First-principles data

LaYCu2Sb4 (space group P4mm) (+2.4% uniaxial strain along [100]) was studied in DFT (r2SCAN), where its lattice constant c equals 10.17 Å, its density equals 7.232 g/cm³, its mean distance to the nearest neighbour equals 2.906 Å, its shortest distance from Y to its first shell of neighbours equals 3.223 Å, its longest distance from Y to its first shell of neighbours equals 3.308 Å and its mean transverse strain equals -0.841 %.
orthorhombic HfNbTi2Si4 (space group #47) (at 7.5 GPa) was studied in PET-MAD-S 1.6 (machine-learned potential), where its volume equals 14.7 Å³/atom.
Within SevenNet-l3i5 (machine-learned potential), monoclinic ordered Sc0.75In0.25N (space group #12) is found to have a volume of 11.9 Å³/atom.
wurtzite indium mononitride (space group #186) (under uniaxial strain of -1.5% in the [0001] direction) was studied in DFT-PBE, where its lattice constant a equals 3.597 Å, its lattice constant c equals 5.704 Å, its density equals 6.694 g/cm³, its mean distance to the nearest neighbour equals 2.181 Å, its shortest distance from In to its first shell of neighbours equals 2.181 Å and its longest distance from In to its first shell of neighbours equals 2.185 Å. When unstrained InN (hexagonal, P63mc) is measured, a = 3.533, c = 5.693 Å and the density is 6.89 g/cm³.
Within revTPSS, CuMnSb (space group I-4m2) (-3% uniaxial strain along [100]) is found to have a density of states within about 0.4 eV of the Fermi level of 0.353 states/eV per atom and a largest spin moment on one atom of 3.880 μB. When unstrained CuMnSb (F-43m) is measured, the ordered moment is 3.4 μB (for Mn, 10 K, time-of-flight neutron powder diffraction refinement).
Within vdW-DF-cx, rhombohedral Pb4Sb2S5Te2 (space group #166) (under uniaxial strain of -0.8% in the [1-100] direction) (remark: doubtful: the gap is so narrow that the bands may be inverted) is found to have a hole mass (harmonic mean over directions) of 0.101 m_e.
trigonal In3P2Sb (space group #156) was studied in DFT-PBE, where its energy of formation equals -0.14 eV/atom.
Within PBE+D3(BJ), orthorhombic diantimony trisulfide (space group #62) (+1.5% strain along the [010] axis, no transverse cell relaxation) (remark: without LO-TO splitting) is found to have a top optical phonon of 323 cm-1.
Ga6AlSb7 (space group Imm2) (-0.5% biaxial strain in the (001) plane) was studied in DFT (r2SCAN), where its volume equals 28.8 Å³/atom.
trigonal FeCoNi (space group #156) (under biaxial strain of +1.5% in the (0001) plane) was studied in DFT-PBE, where its density of states within about 0.2 eV of the Fermi level equals 1.278 states/eV per atom, its mean Fermi velocity equals 2.329 10⁵ m/s, its spin polarisation near the Fermi level equals -74.88 %, its largest spin moment on one atom equals 2.536 μB, its energy relative to the unstrained cell equals 5.886 meV/atom and its mean in-plane stress, positive in tension equals 5.297 GPa.
cubic TiW (space group #221) (under uniaxial strain of +2.4% in the [111] direction) was studied in DFT (r2SCAN), where its density of states within about 0.2 eV of the Fermi level equals 1.623 states/eV per atom, its mean Fermi velocity equals 4.542 10⁵ m/s, its energy relative to the unstrained cell equals 4.760 meV/atom and its uniaxial stress, positive in tension equals 3.877 GPa.
Within DFT-PBEsol, orthorhombic silver fluoborate (space group #63) (cell parameters taken from NaBF4) is found to have a calculated band gap of 3.06 eV.